Calculated properties

## AlV8N9 [P63/mmc]
r2SCAN results
bulk modulus B: 347 GPa

## cubic HgPbPd₂ [Fm-3m]
r2SCAN results
bulk modulus B: 111 GPa

## CrGe2 [P6222], no spin
r2SCAN results
bulk modulus B: 160 GPa

## beta-Sn [I41/amd]
r2SCAN results
bulk modulus B: 54 GPa
lab value: bulk modulus = 58.2 GPa (β, 293 K)

## Y2ScH6 [I4/mmm]
r2SCAN results
bulk modulus B: 89 GPa

## monoclinic F₆MnTc [P2/c]
r2SCAN results
bulk modulus B: 23 GPa

## tetragonal GeP₄SnZn₂ [I-4]
r2SCAN results
bulk modulus B: 79 GPa

## tetragonal Be₂Co₂Sm [I4/mmm]
r2SCAN results
bulk modulus B: 107 GPa

## hexagonal Fe₆Mn [P-6m2]
r2SCAN results
bulk modulus B: 147 GPa

## MnCo4Ir2B5 [P-3m1]
r2SCAN results
bulk modulus B: 247 GPa

## GdTa3O9 [P21/m]
r2SCAN results
bulk modulus B: 148 GPa

## monoclinic Ga₂Te₄Zn [Pc]
r²SCAN+rVV10 results
bulk modulus B: 35 GPa
lab value: Ga2Te4Zn (alloy, I-42m): bulk modulus = 39.8 GPa (295 K, diamond-anvil X-ray diffraction to 12.1 GPa)